First-principles data

Al3B2As5 (No. 44); GAM; directionally averaged hole effective mass (harmonic mean): 0.209 m_e
La2Te3MoO12 (No. 62); r2SCAN; formation energy: -2.2 eV per atom
ScPd4Au5 (P-1); MACE-MPA-0 (machine-learned potential); frequency of the lowest Γ-point optical mode (negative values denote imaginary frequencies): 70.35 cm-1
beta-NaFeO2-type lithium thioindate(1 0 0) surface, film thickness 3.4 Å; MVS; E_vac − E_CBM: 3.1 eV
SnPd2Ca(1 0 0) surface (No. 59), film thickness 11.4 Å; r2SCAN; vacuum work function: 3.6 eV
Ni3Pd (No. 123); mBEEF; net magnetization: 0.6 μB per atom; vs lab value: Ni0.75Pd0.25 (alloy, Fm-3m): saturation moment per atom 0.59 μB
holmium dodecaboride (HoB12) (No. 225), (0 0 1) face, film thickness 7.4 Å; PBEsol+U (remark: doubtful: the run may have ended in a false, metastable or unconverged electronic or spin state); surface energy γ: 4.4 J/m²
Zn3HgMgTe5 (No. 8), Mg_Zn^0 defect (site 3 of 3), relative to the pure elements, supercell of 30 atoms; AM05 (remark: doubtful: it includes the strain energy of another functional's geometry); energy of formation: -0.8 eV